DFT results

With DFT (LDA), we obtain for CsKMgSe2 (P-4m2) (at 3 GPa) a calculated band gap of 1.57 eV.
With vdW-DF-cx, we obtain for WO3 (Cmcm) (+2.4% biaxial strain in the (010) plane, other dimensions held) a calculated band gap of 1.01 eV. Experiment gives WO3 (P21/c) a band gap of 2.7 eV (n-type).
Calculations on monoclinic GaAlO3 (C2/m) (-3% biaxial strain in the (001) plane, other dimensions held) with GLLB-SC yield a calculated band gap of 6.68 eV. Experimentally, GaAlO3 (alloy, R-3c) has a band gap of 6.45 eV (film, XPS energy-loss onset).
With DFT-r2SCAN, we obtain for ordered Si0.75Ge0.25O2 (C2) a calculated band gap of 5.37 eV.
With HSE06@PBE, we obtain for SbSI (Pnma) a calculated band gap of 2.23 eV. In experiments on it, the optical gap is 1.95 eV (paraelectric, 300 K, optical absorption edge).
With RPBE, we obtain for ordered PbZr0.5Ti0.5O3 (Pmm2) (+1.5% biaxial strain in the (010) plane, other dimensions held) a calculated band gap of 2.35 eV.
With DFT-HSE06, we obtain for CrTi3ZrN5 (I4mm) (-0.8% biaxial strain in the (001) plane) a calculated band gap of 0.00 eV.
Calculations on Sr2RuO2S2 (I4/mmm) (+1.5% biaxial strain in the (110) plane) with DFT-PBEsol yield a calculated band gap of 0.00 eV.